First-principles data

compound	symmetry	case	experiment	method	remark	result
GdScO$_2$	R$\bar{3}$m, No. 166	at 4 GPa	-	GGA-PBEsol	-	unit-cell edge length a 3.549 angstrom; lattice parameter c 18.07 angstrom; calculated density 5.920 g/cc; mean NN distance 2.055 angstrom; minimum first-shell coordination distance d$_{min}$ of Gd 2.296 angstrom; first-shell Gd bond distance (max.) 2.296 angstrom
BaCaNb$_2$O$_6$	Fm$\bar{3}$m, No. 225	at 7.5 GPa	-	r²SCAN	-	volume per atom 12.8 A^3/atom
BaLuTe$_2$	P4/mmm, No. 123	-	-	r²SCAN	-	volume per atom 35.0 A^3/atom
Zr2CrMn2Fe	C2/m	-	-	vdW-DF-cx	doubtful: it includes the strain energy of another functional's geometry	formation energy per atom -0.11 eV per atom
Ba$_2$ScAuO$_6$	Fm$\bar{3}$m, No. 225	-	-	MACE-MPA-0 (machine-learned potential)	-	compression modulus 134 GPa
Sc$_2$Sn	I4/mmm, No. 139	-	-	LDA	-	volume per atom 21.4 A^3/atom
CrMoIr8	P4/m	-	-	r²SCAN+rVV10	-	calculated band-gap energy 0.00 eV
Cu6S2Se	I4/mmm	-	-	PBEsol+U	-	single-crystal elastic constant C44 35.09 GPa; isotropic Poisson ratio (VRH) 0.384; longitudinal sound velocity v$_l$ (polycrystalline) 4.538 km/s; polycrystalline transverse sound velocity 1.969 km/s; elastic-constant Debye temperature T$_D$ 270.7 K
LuHBr	R$\bar{3}$m, No. 166	-	-	HSE06+D3(BJ)	-	DOS within ~0.2 eV of E$_F$ 0.100 states/eV per atom
Al$_5$P$_2$As$_2$Sb	Imm2, No. 44	at 6 GPa	-	r²SCAN	-	unit-cell edge length a 3.940 angstrom; unit-cell edge length b 3.941 angstrom; lattice parameter c 27.76 angstrom; calculated density 3.609 g/cc; mean NN distance 2.392 angstrom; minimum first-shell coordination distance d$_{min}$ of P 2.349 angstrom
SbNS2Cl6	Immm	at 2 GPa	-	PBEsol+D3	without LO-TO splitting	highest-frequency Γ mode without LO–TO splitting 1519 cm^-1
TiGeAs	P4/nmm, No. 129	-	-	r²SCAN	-	out-of-plane (c-axis) ρλ product 51.45 10⁻¹⁶ Ω m²
Y$_2$Ni$_2$Al	Immm, No. 71	-	-	r²SCAN	-	formation energy per atom -0.54 eV per atom
A15 Ti$_3$Hg	Pm$\bar{3}$n, No. 223	-	-	GGA-PBEsol	without LO-TO splitting	highest-frequency Γ mode without LO–TO splitting 325 cm^-1
Na$_4$AgCl$_5$	R$\bar{3}$m, No. 166	-	-	r²SCAN+D3(BJ)-ATM	-	lowest optical phonon frequency at Γ (imaginary shown as negative) 49.34 cm^-1; mean high-frequency relative permittivity 2.730; directionally averaged long-wavelength refractive index 1.652; extraordinary minus ordinary refractive index -0.032
In$_2$B$_4$N$_3$P$_3$	C222, No. 21	-	-	PET-OMAD-S (machine-learned potential)	-	volume per atom 11.8 A^3/atom
CsRbGe$_2$F$_6$	Pm, No. 6	-	-	PET-MAD-S 1.6 (machine-learned potential)	-	lowest optical phonon frequency at Γ (imaginary shown as negative) 24.20 cm^-1
RbZnAs	P$\bar{6}$m2, No. 187	-	-	PET-OMat-S (machine-learned potential)	-	single-crystal elastic constant C44 9.91 GPa; isotropic Poisson ratio (VRH) 0.230; longitudinal sound velocity v$_l$ (polycrystalline) 3.542 km/s; polycrystalline transverse sound velocity 2.098 km/s; elastic-constant Debye temperature T$_D$ 223.7 K
Li$_2$PtO$_3$	C2/m, No. 12	at 15 GPa	Li2PtO3 (C2/m) at ambient pressure: band gap = 2.3 eV (UV-visible reflectance)	HSE06	-	calculated band-gap energy 4.00 eV
CSi$_{11}$	Pmm2, No. 25	-	-	LDA	-	formation energy per atom 0.11 eV per atom
LuPt	Cmcm	on the lattice of YPt	-	GGA-PBEsol	-	room-temperature resistivity 16.3 micro-ohm cm
LaRhTe	F$\bar{4}$3m, No. 216	on the lattice of ScRhTe	-	r²SCAN	-	mean NN distance 2.718 angstrom; average of the 4 shortest interatomic distances from the La site 2.718 angstrom
Hf$_2$GaC	R$\bar{3}$m, No. 166	-	-	MS-PBEl	-	DOS within ~0.2 eV of E$_F$ 0.259 states/eV per atom; mean carrier speed at the Fermi energy 6.386 10⁵ m/s
ZrVGe	P4/nmm, No. 129	-	-	GGA-PBEsol	-	compression modulus 161 GPa
V$_4$GaC$_2$As	P$\bar{6}$m2, No. 187	-	-	SOGGA	-	formation energy per atom -0.62 eV per atom
LaFe$_2$C$_2$	I4/mmm, No. 139	-	-	PBEsol+DMFT	-	calculated band-gap energy 0.00 eV
GaO	P6$_3$mc, No. 186	-	-	SCAN	-	DOS within ~0.2 eV of E$_F$ 0.347 states/eV per atom; mean carrier speed at the Fermi energy 5.447 10⁵ m/s; ΔE relative to Immm 626.1 meV atom⁻¹
CsRb$_3$Se$_2$	P$\bar{4}$m2, No. 115	-	-	r²SCAN	-	volume per atom 45.2 A^3/atom
In$_4$Sb$_3$P	Cm, No. 8	-	-	r²SCAN	-	calculated density 5.431 g/cc; mean NN distance 2.706 angstrom; unit-cell edge length a 16.77 angstrom; unit-cell edge length b 4.511 angstrom; lattice parameter c 7.809 angstrom; conventional unit cell angle β 117.7 degrees
Ga2SSeTe	No. 8	-	-	PET-OMat-S+D3(BJ) (machine-learned potential)	-	volume per atom 25.7 A^3/atom
Cd$_4$SSe$_2$Te	Cm, No. 8	-	-	r²SCAN	-	harmonic average of the effective mass of holes over crystal directions 0.260 m_e
In$_2$Al$_3$P$_2$Sb$_3$	R3m, No. 160	at 1 GPa	-	HSE06	-	volume per atom 27.3 A^3/atom